Crystal & Space group & Case & measured & Method & Result \\
\hline
B-doped Si with a dopant concentration of 1.5×10¹⁴/cm³ and +0.5% strain & - & - & - & effective-mass theory with HSE06 parameters and dopant level & impurity binding energy 35.0 meV; r$_{rms}$ 2.98 nm \\
full-Heusler Co$_{2}$TiSn & - & - & density = 8.49 g/cm³ (AlCu2Mn type, X-ray density) & r2SCAN & density ρ 8.50 g/cm3; decomposition energy ΔE$_{d}$ (compound minus competing phases) -68 meV per atom; E$_{coh}$ per atom 4.72 eV per atom; DOS(E$_{F}$) 0.21 per eV per atom \\
β-elemental tin & - & - & Sn (grey, Fd-3m): formation enthalpy = -2.1 kJ/mol (298 K) & r2SCAN & E$_{f}$ 0.13 eV per atom \\
KOs$_{2}$B$_{2}$ & I4/mmm & - & - & r2SCAN & density ρ 7.90 g/cm3; decomposition energy ΔE$_{d}$ (compound minus competing phases) 210 meV per atom; E$_{coh}$ per atom 5.89 eV per atom; DOS(E$_{F}$) 0.47 per eV per atom \\
Na2PtH6 & Fm-3m & Ca on Na's site & - & a hydrogen-like model (on r2SCAN's band mass) & HSE06 donor level below the CBM 0.10 eV; HSE06-calculated depth ΔE of the deepest defect level from the closer of E$_{c}$ and E$_{v}$ 0.10 eV \\
USb$_{2}$O$_{6}$ & C2/m & (0 0 1) face & - & r2SCAN+rVV10 & ionization potential 6.03 eV \\
ThHfAs & I4/mmm & (0 0 1) face & - & r2SCAN & E$_{surf}$ 1.10 J m-2 \\
ThRu$_{2}$P$_{2}$ & I4/mmm & (1 0 5) face & - & r2SCAN+rVV10 & E$_{surf}$ 1.57 J m-2 \\
titanium nitride fluoride & R$\bar{3}$m & - & - & r2SCAN+rVV10 & calculated band gap 1.81 eV \\
rhombohedral CrCl3 & R-3 & - & optical gap = 1.76 eV (single crystal, low-temperature absorbance) & r2SCAN+rVV10 & calculated minimum direct band gap 2.49 eV \\
BaMg3SnBiF & P4/nmm & ion: Mg, by: vacancy, directions: 1 & - & r2SCAN (on a learned potential's structures, which DFT didn't relax again where its forces were small, with any size correction from that potential's own relaxations) & migration barrier for vacancy-mediated Mg diffusion 0.60 eV \\
CaI2 & P-3m1 & - & - & DD-RSH-CAM with spin-orbit coupling & calculated E$_{g}$^dir − E$_{g}$ (DD-RSH-CAM) 0.56 eV \\
Ca(PF6)2 & R-3 & - & - & r2SCAN & net magnetic moment μ 0.00 Bohr magnetons per atom \\
germanium containing 10^19.8 gallium atoms per cm³ and grown at 700 °C & - & - & - & VASP (PBEsol with hybrid band edges) & log₁₀ of the valence-band hole concentration in cm⁻³ 19.80; log₁₀ of the solute saturation concentration in cm⁻³ 20.49; dopant chemical potential relative to saturation -0.393 eV \\
Cs$_{2}$Pt$_{3}$S$_{4}$ & Fmmm & - & - & r2SCAN+rVV10 & E$_{f}$ -0.88 eV per atom \\
KScCl$_{2}$F$_{2}$ & P4/mmm & - & - & r2SCAN & average volume per atom 22.5 Å3/atom \\
Pt$_{2}$Tl$_{2}$Ga & P$\bar{3}$m1 & - & - & r2SCAN & density ρ 13.24 g/cm3; E$_{coh}$ per atom 3.91 eV per atom; DOS(E$_{F}$) 0.435 per eV per atom \\
RbKCuP & Pbcm & - & - & HSE06 & calculated band gap 1.93 eV \\
Ca2PtAu & Fm-3m & - & - & r2SCAN & net magnetic moment μ 0.00 Bohr magnetons per atom \\
Ir3Te8 & R-3 & - & - & r2SCAN & net magnetic moment μ 0.00 Bohr magnetons per atom \\
AlN:Mg ([Mg] = 10^16 cm⁻³, growth temperature 1400 °C, anion share 0.74) & - & - & - & HSE (33% exact exchange) & acceptor depth 0.908 eV \\
AgRhO$_{2}$ & P6$_{3}$/mmc & - & AgRhO2 (R-3m): optical gap = 1.7 eV (the onset of absorption, at an unstated temperature, by diffuse reflectance, on a powder in KBr) & r2SCAN+rVV10 & calculated band gap 0.87 eV \\
Pd$_{2}$Au$_{2}$ZnGa$_{3}$ & P1 & - & - & r2SCAN & net magnetic moment μ 0.00 Bohr magnetons per atom \\
Ca3SiO4I2 & P-1 & - & - & r2SCAN & net magnetic moment μ 0.00 Bohr magnetons per atom \\
TiN/HfO$_{2}$ (1.8 nm)/SiO$_{2}$ (0.7 nm) gate stack with 1 Al and 1 Ti in the cap plane, 3 vacancies in the oxygen plane and 4 vacancies in the contact plane & - & - & - & our DFT code (r2SCAN) & V$_{T}$ 0.631 V; common logarithm of the gate leakage current per unit area -5.84 A/cm²; metal gate EWF 4.83 eV \\
ZnW2O2S5 & C2 & - & - & HSE06 & calculated minimum direct band gap 2.33 eV \\
SrPtP & P$\bar{6}$m2 & - & - & r2SCAN & calculated band gap 0.00 eV \\
Si(O)(O)–Si dimer bearing H$_{3}$CO on the left and SH on the right (−1% applied strain) & - & - & - & PBE & strain and steric energy 0.70 eV per dimer; ionization energy E$_{I}$ 4.14 eV \\
AcAlSi & Imma & (1 0 1) face & - & r2SCAN & E$_{surf}$ 0.96 J m-2 \\
BaLaPt$_{2}$Si$_{2}$ & P2$_{1}$ & - & - & r2SCAN & average volume per atom 23.5 Å3/atom \\
EuTmCuS$_{3}$ & Cmcm & - & - & r2SCAN & degree of elongation of the equilibrium particle shape 1.06; flatness of the Wulff construction 1.15; percentage area of the main crystallographic form in the equilibrium habit 45 %; mean specific surface energy of the Wulff polyhedron 0.63 J m-2; ΔE$_{f}$ (5 nm particle) -1.831 eV per atom; Wulff shape sphericity Ψ 0.87 \\
U$_{2}$N$_{2}$Te & P$\bar{3}$m1 & - & - & r2SCAN & E$_{f}$ -1.61 eV per atom \\